Simulation summary

- BiSbSeTe2 (Cm, no. 8): PBE+D3(BJ) lattice constant a 7.357 Å, lattice constant b 4.246 Å, lattice constant c 19.79 Å
- Sn2CGe (R3m): DFT-LDA lattice constant a 3.871 Å, lattice constant c 19.70 Å, density 6.276 g/cm³, mean distance to the nearest neighbour 2.301 Å, shortest distance between two atoms 2.184 Å
- L12-ordered AgAu3: DFT (PBEsol) lattice constant a 4.074 Å
- AgTaO3 (R-3c): DFT (PBE) lattice constant a 5.565 Å, lattice constant c 13.93 Å, density 8.982 g/cm³, mean distance to the nearest neighbour 2.098 Å, mean distance from Ta to its 6 nearest neighbours 2.009 Å; vs observed: AgTaO3 (perovskite type): density 9.244 g/cm³ (X-ray cell volume)
- VSnS4, 2D sheet: DFT (PBEsol) lattice constant a 3.407 Å, lattice constant b 6.219 Å, mean distance to the nearest neighbour 2.400 Å, height between the outermost atoms 2.869 Å, mean distance from V to its 6 nearest neighbours 2.378 Å
- Mg3S2Te (P3m1, no. 156), substitutional antimony on the magnesium site (next to 1 S and 3 Te), 1 in every 12 substituted: r2SCAN meta-GGA lattice constant a 4.164 Å, lattice constant c 10.67 Å, mean distance from the doped site to its 4 nearest neighbours 2.998 Å, change in volume per atom 2.530 %
- ordered Sb2Se1.5Te1.5 (C2/m, no. 12): r2SCAN+D3(BJ) lattice constant a 20.16 Å, lattice constant b 4.153 Å, lattice constant c 7.191 Å, density 6.143 g/cm³, mean distance to the nearest neighbour 2.886 Å, β of the conventional cell 96.37 °
- α-germanium selenide: rev-vdW-DF2 lattice constant a 11.07 Å, lattice constant b 3.898 Å, lattice constant c 4.373 Å, density 5.336 g/cm³, mean distance to the nearest neighbour 2.585 Å, mean spacing of the layers 5.534 Å; vs observed: a = 10.833, b = 3.836, c = 4.395 Å (orthorhombic alpha-GeSe, single crystal, 250.7 K, Pnma setting, single-crystal XRD, on the paper's own axes), density 5.6 g/cm³ (orthorhombic, 298 K)
- Zr2V3Fe (R-3m), Ti substituting for Zr, 1 in 8: DFT (PBEsol) lattice constant a 5.140 Å, lattice constant c 11.90 Å, mean distance from the doped site to its 16 nearest neighbours 2.964 Å, change in volume per atom -1.306 %
- Ge11Si3 (Cm, no. 8), substitutional indium on the silicon site (site 2 of 3), 1 in every 9 substituted: DFT (PBE) lattice constant a 7.012 Å, lattice constant b 4.044 Å, lattice constant c 23.20 Å, mean distance from the doped site to its 4 nearest neighbours 2.605 Å, change in volume per atom 1.400 %
- HfZrNbN3 (P3m1, no. 156): DFT (PBE) lattice constant a 3.204 Å, lattice constant c 7.799 Å, density 9.690 g/cm³, mean distance to the nearest neighbour 2.242 Å, shortest distance between two atoms 2.231 Å
- Mg3ZnO4 (Pm-3m): DFT (PBEsol) lattice constant a 4.230 Å
- Ga2AlAsN2 (Pm, no. 6): DFT (PBEsol) (remark: doubtful: the cells may differ in a second way, such as a distortion that only some of them made, so their differences needn't come from the stated change) lattice constant a 6.268 Å, lattice constant b 3.384 Å, lattice constant c 8.532 Å, β of the conventional cell 92.26 °
- fluorite-type cobalt disilicide (Fm-3m, no. 225), substitutional bismuth on the silicon site, 1 in every 16 substituted: DFT (PBE) lattice constant a 5.450 Å, mean distance from the doped site to its 4 nearest neighbours 2.483 Å, change in volume per atom 5.123 %
- InSn (I-4m2): DFT (PBE) lattice constant a 5.939 Å, lattice constant c 3.205 Å, density 6.862 g/cm³, mean distance to the nearest neighbour 3.076 Å, mean distance from In to its 6 nearest neighbours 3.119 Å
- wurtzite indium nitride (P63mc, no. 186), ε_biaxial = -1.5%, strain plane (0001): DFT (PBEsol) lattice constant a 3.478 Å, lattice constant c 5.793 Å; vs observed: unstrained InN (wurtzite, P63mc): a = 3.54 Å (298 K)
- Li2PdO2 (Immm, no. 71): DFT (PBE) lattice constant a 3.026 Å, lattice constant b 3.791 Å, lattice constant c 9.265 Å, density 4.758 g/cm³, mean distance to the nearest neighbour 1.969 Å, shortest distance between two atoms 1.948 Å; vs observed: a = 2.975, b = 3.74, c = 9.354 Å (diffraction, on the paper's own axes), density 4.85 g/cm³ (Li2CuO2 type, single crystal, X-ray density, single-crystal X-ray diffraction)
- CdHgS2 (P3m1), Br substituting for S (next to 3 Cd and 1 Hg), 25% Br: DFT (PBEsol) lattice constant a 4.299 Å, lattice constant c 6.984 Å, mean distance from the doped site to its 4 nearest neighbours 2.916 Å, change in volume per atom 11.15 %
- AlSb (aluminum antimonide) (I-4m2, no. 119), substitutional tin on the aluminum site, 6.25% Sn doping, -1.5% biaxial strain in the (001) plane: DFT-LDA lattice constant a 4.269 Å, mean distance from the doped site to its 4 nearest neighbours 2.825 Å, change in volume per atom 1.101 %
- TlGeF3, substitutional lead on the thallium site in a sheet, 1 in every 4 substituted: DFT (PBEsol) lattice constant a 4.885 Å, height between the outermost atoms 5.583 Å, mean distance from the doped site to its 8 nearest neighbours 2.966 Å
- PbSnSSe (P3m1), Cl substituting for Se, 1 in 9: rev-vdW-DF2 lattice constant a 4.106 Å, lattice constant c 7.618 Å, mean distance from the doped site to its 3 nearest neighbours 3.014 Å, change in volume per atom -0.634 %
- cubic gallium antimonide, substitutional lead on the gallium site, 1 in every 16 substituted: DFT (PBE) lattice constant a 6.269 Å, mean distance from the doped site to its 4 nearest neighbours 2.929 Å, change in volume per atom 2.528 %
- Zn3S2Se (Cm, no. 8), substitutional antimony on the sulfur site (site 1 of 4), 8.33% Sb substitution: r2SCAN meta-GGA lattice constant a 14.32 Å, lattice constant b 3.914 Å, lattice constant c 9.363 Å, mean distance from the doped site to its 4 nearest neighbours 2.566 Å, change in volume per atom 2.268 %
- MgInAlO4 (Imma, no. 74): r2SCAN meta-GGA lattice constant a 5.917 Å, lattice constant b 6.127 Å, lattice constant c 8.596 Å